BaIrP (P213): calculated and measured properties

Lattice constant a
- calculated, r²SCAN: 6.501 Å
- measured: 6.531 Å